* Na4TeO5 (space group P-1, triclinic), 12 GPa: DFT-PBE average volume per atom 11 Å3/atom; vs experimental value: Na4TeO5 (P-1) at ambient pressure: volume 11.88 Å³/atom (diffraction)